Al5N4P [No. 119] | DFT (r2SCAN) | V/N 12.0 A^3/atom
ordered Cd0.2Zn0.8S0.6Se0.4 [No. 119] | DFT (PBEsol) | V/N 21.5 A^3/atom
ZrCoNi6 [P4/mmm] | EAM (force field) | V/N 11.8 A^3/atom
Ge2SnTe4 [C2/m], -1.6% biaxial strain in the (001) plane | DFT (r2SCAN) | V/N 29.9 A^3/atom
Ti3RuRh2 [P4/mmm] | DFT (PBEsol) | V/N 14.3 A^3/atom
Ga2B2P3Sb [No. 160], (0001) biaxial strain, ε = +4.5% | DFT (PBEsol) | V/N 18.7 A^3/atom
CaIrO3-type Ga2O3 [No. 63] | MACE-MPA-0 (machine-learned potential) | V/N 9.6 A^3/atom; vs expt.: Ga2O3 (C2/m): volume 10.44 Å³/atom (273 K, diffraction)
RbAgC2 [No. 131] | PET-OMAD-S (machine-learned potential) | V/N 26.6 A^3/atom
NbNi3 [Pmmn], -3% uniaxial strain along [100] | hybrid DFT (HSE06) | V/N 11.8 A^3/atom; vs expt.: unstrained NbNi3 (Pmmn): volume 12.44 Å³/atom (diffraction)
PbH4 [No. 15], pressure: 1 GPa | r2SCAN+rVV10 | V/N 13.2 A^3/atom
SbPTe [No. 129] | rVV10 | V/N 26.9 A^3/atom
A15 Nb3Si [No. 223], (001) biaxial strain, ε = -0.75% | DFT (r2SCAN) | V/N 16.4 A^3/atom; vs expt.: unstrained Nb3Si (Pm-3m): volume 18.79 Å³/atom (diffraction)
Ti4Fe5Ga [No. 123] | MS1 | V/N 12.5 A^3/atom
Co3Ge [No. 194] | DFT (PBEsol) | V/N 10.9 A^3/atom
In3Se [No. 44] | r2SCAN+SOC | V/N 27.4 A^3/atom
ordered Cs0.5K0.5O4Br0.5Cl0.5 [No. 160] | vdW-DF | V/N 18.6 A^3/atom